Calculated properties

| Compound | Space group | Theory | Remark | Highest-frequency Γ mode without LO–TO splitting [cm-1] | measured |
|---|---|---|---|---|---|
| URu2Si2 | I4/mmm | DFT (PBE) | without LO-TO splitting | 438 | highest zone-centre phonon = 434 cm⁻¹ (body-centred tetragonal, single crystal, 300 K, Raman scattering) |
| kyawthuite (BiSbO4) | - | r²SCANh | without LO-TO splitting | 800 | highest zone-centre phonon = 783 cm⁻¹ (powder, Raman) |